At the DFT (PBEsol) level, BiNiO3 (space group R3c) (-1% biaxial strain in the (0001) plane) shows a lattice constant a of 5.371 Å, a lattice constant c of 13.21 Å, a density of 9.529 g/cm³, a mean distance to the nearest neighbour of 2.011 Å, a shortest distance from Bi to its first shell of neighbours of 2.365 Å and a longest distance from Bi to its first shell of neighbours of 2.384 Å. At the rev-vdW-DF2 level, monoclinic Ge8 S1 Se4 Te3 (space group Pm) (uniaxial [010] strain of +4.5%) shows a lattice constant a of 8.305 Å, a lattice constant b of 4.209 Å, a lattice constant c of 11.60 Å, a density of 5.372 g/cm³, a mean distance to the nearest neighbour of 2.610 Å and a shortest distance from Ge to its first shell of neighbours of 2.402 Å. According to DFT (PBEsol), monoclinic Al1 Ga1 N2 (space group Cm) has a lattice constant a of 11.55 Å, a lattice constant b of 3.148 Å, a lattice constant c of 5.444 Å, a density of 4.745 g/cm³, a mean distance to the nearest neighbour of 1.905 Å and a β of the conventional cell of 118.1 °. At the DFT (PBEsol) level, tetragonal Fe2 Si2 Y1 (space group I4/mmm) ((001) biaxial strain, ε = -1%) shows a lattice constant a of 3.880 Å, a lattice constant c of 9.585 Å, a density of 5.911 g/cm³, a mean distance to the nearest neighbour of 2.403 Å, a shortest distance from Fe to its first shell of neighbours of 2.249 Å and a longest distance from Fe to its first shell of neighbours of 2.249 Å. As measured, unstrained Fe2 Si2 Y1 (ThCr2Si2 type, I4/mmm) has a = 3.907, c = 9.927 Å. According to PBE+D3(BJ), monoclinic Ga3 In3 S2 Se4 (space group Cm) ((001) biaxial strain, ε = -0.75%) has a lattice constant a of 16.19 Å, a lattice constant b of 3.810 Å, a lattice constant c of 11.95 Å, a density of 5.077 g/cm³, a mean distance to the nearest neighbour of 2.504 Å and a shortest distance from Se to its first shell of neighbours of 2.494 Å. At the DFT (PBE) level, KYPt2Sb2 (space group Pmm2) shows a lattice constant a of 3.778 Å, a lattice constant b of 4.742 Å, a lattice constant c of 8.187 Å, a density of 8.624 g/cm³ and a mean distance to the nearest neighbour of 2.820 Å. At the r2SCAN meta-GGA level, trigonal In6 N1 P3 Sb2 (space group P3m1) (uniaxial [11̄00] strain of -0.8%) shows a lattice constant a of 4.190 Å, a lattice constant c of 20.99 Å, a density of 5.377 g/cm³, a mean distance to the nearest neighbour of 2.514 Å, a shortest distance from P to its first shell of neighbours of 2.518 Å and a longest distance from P to its first shell of neighbours of 2.597 Å. According to PBE+D3(BJ), tetragonal C1 S2 Ti2 (space group I4/mmm) ((001) biaxial strain, ε = +0.5%) has a lattice constant a of 4.068 Å, a density of 3.428 g/cm³, a mean distance to the nearest neighbour of 2.235 Å, a shortest distance from C to its first shell of neighbours of 2.034 Å, a longest distance from C to its first shell of neighbours of 2.034 Å and a strain normal to the (001) plane of -0.552 %. According to DFT (PBE), hexagonal Ir1 Mn3 (space group P6₃/mmc) (uniaxial [11̄00] strain of -2.25%) has a lattice constant a of 5.092 Å, a lattice constant c of 4.057 Å, a density of 12.82 g/cm³, a mean distance to the nearest neighbour of 2.441 Å, a shortest distance from Mn to its first shell of neighbours of 2.406 Å and a longest distance from Mn to its first shell of neighbours of 2.782 Å. Experimentally, unstrained Ir1 Mn3 (L12 (AuCu3 type), Pm-3m) has a density of 11070 kg/m³. At the PBE+U level, Ba5Cr2BiO10 (space group I4/mmm) shows a lattice constant a of 5.588 Å and a lattice constant c of 18.79 Å. According to r2SCAN meta-GGA, rhombohedral Au4 Sb1 Sn1 (space group R3) (at a pressure of 8 GPa) has a lattice constant a of 5.459 Å, a lattice constant c of 13.51 Å, a density of 14.70 g/cm³ and a mean distance to the nearest neighbour of 2.808 Å. At the DFT (PBEsol) level, orthorhombic In5 N8 Sc3 (space group Cmm2) ((010) biaxial strain, ε = +1.5%) shows a lattice constant a of 7.100 Å, a lattice constant b of 6.913 Å, a lattice constant c of 9.950 Å, a density of 5.583 g/cm³, a mean distance to the nearest neighbour of 2.130 Å and a shortest distance from N to its first shell of neighbours of 2.097 Å. At the DFT (PBE) level, tetragonal O4 Si1 Ti1 (space group I4̄) ((110) biaxial strain, ε = +1%) shows a lattice constant a of 5.608 Å, a lattice constant c of 8.030 Å, a density of 1.841 g/cm³, a mean distance to the nearest neighbour of 1.665 Å, a shortest distance from Ti to its first shell of neighbours of 1.813 Å and a longest distance from Ti to its first shell of neighbours of 1.813 Å. At the DFT (PBEsol) level, monoclinic Al8 As5 P3 (space group Pm) (uniaxial [001] strain of -2.4%) shows a lattice constant a of 6.903 Å, a lattice constant b of 3.974 Å, a lattice constant c of 12.82 Å, a density of 3.272 g/cm³, a mean distance to the nearest neighbour of 2.391 Å and a shortest distance from Al to its first shell of neighbours of 2.344 Å. According to r2SCAN meta-GGA, orthorhombic Co3 Ni2 Si10 (space group Immm) ((001) biaxial strain, ε = +1%) has a lattice constant a of 3.801 Å, a lattice constant b of 5.381 Å, a lattice constant c of 18.71 Å, a density of 4.989 g/cm³, a mean distance to the nearest neighbour of 2.289 Å and a shortest distance from Ni to its first shell of neighbours of 2.323 Å. At the DFT (PBE) level, rhombohedral C1 Hf1 N1 Ti1 (space group R3m) shows a lattice constant a of 3.156 Å, a lattice constant c of 15.41 Å, a density of 9.458 g/cm³, a mean distance to the nearest neighbour of 2.209 Å, a shortest distance from Ti to its first shell of neighbours of 2.179 Å and a longest distance from Ti to its first shell of neighbours of 2.216 Å. According to DFT (PBEsol), monoclinic Bi1 Co2 Cu1 O4 (space group C2/m) (at a pressure of 15 GPa) has a lattice constant a of 12.46 Å, a lattice constant b of 2.866 Å, a lattice constant c of 4.700 Å, a density of 9.073 g/cm³, a mean distance to the nearest neighbour of 1.925 Å and a shortest distance from Cu to its first shell of neighbours of 2.072 Å. According to DFT (PBEsol), baddeleyite-type NbNO has a lattice constant a of 4.953 Å, a lattice constant b of 5.016 Å, a lattice constant c of 5.170 Å, a density of 6.455 g/cm³, a mean distance to the nearest neighbour of 2.003 Å and a β of the conventional cell of 100.0 °. Experiment gives it a = 4.97, b = 5.033, c = 5.193 Å (298 K, X-ray diffraction, on the paper's own axes). According to DFT (PBEsol), monoclinic Mo1 O8 Ta1 V1 (space group Cm) ((010) biaxial strain, ε = -1.5%) has a lattice constant a of 19.64 Å, a lattice constant b of 3.771 Å, a lattice constant c of 3.848 Å, a density of 5.312 g/cm³, a mean distance to the nearest neighbour of 1.791 Å and a shortest distance from Ta to its first shell of neighbours of 1.866 Å. At the DFT (PBEsol) level, NbMoN2 (space group P-6m2) (-2% biaxial strain in the (0001) plane) shows a lattice constant a of 2.873 Å, a lattice constant c of 5.527 Å, a density of 9.113 g/cm³, a mean distance to the nearest neighbour of 2.149 Å, a shortest distance from Mo to its first shell of neighbours of 2.140 Å and a longest distance from Mo to its first shell of neighbours of 2.140 Å. At the r2SCAN meta-GGA level, monoclinic In1 K1 P2 S7 (space group C2) ((010) biaxial strain, ε = -1.5%) shows a lattice constant a of 8.660 Å, a lattice constant b of 10.16 Å, a lattice constant c of 6.333 Å, a density of 2.657 g/cm³, a mean distance to the nearest neighbour of 2.198 Å and a shortest distance from P to its first shell of neighbours of 2.001 Å. Experimentally, In1 K1 P2 S7 (C2) has a = 8.751, b = 9.969 Å (X-ray diffraction, on the paper's own axes). Experimentally, unstrained In1 K1 P2 S7 (phase not stated) has a density of 2.686 g/cm³ (single crystal, calculated from X-ray cell). At the DFT-LDA level, HfTa3Si4 (space group Pmma) (at 6 GPa) shows a lattice constant a of 3.526 Å, a lattice constant b of 7.476 Å, a lattice constant c of 9.165 Å, a density of 11.46 g/cm³, a mean distance to the nearest neighbour of 2.564 Å and a shortest distance from Hf to its first shell of neighbours of 2.601 Å. At the DFT (PBEsol) level, monoclinic Ge1 N4 Si1 Sn1 (space group Cm) ((001) biaxial strain, ε = -0.5%) shows a lattice constant a of 10.15 Å, a lattice constant b of 5.909 Å, a lattice constant c of 5.904 Å, a density of 6.305 g/cm³, a mean distance to the nearest neighbour of 1.897 Å and a shortest distance from N to its first shell of neighbours of 1.779 Å. At the PBE+U level, Rb2Na3VO4 (space group Ibam) shows a lattice constant a of 5.649 Å, a lattice constant b of 11.10 Å and a lattice constant c of 12.24 Å.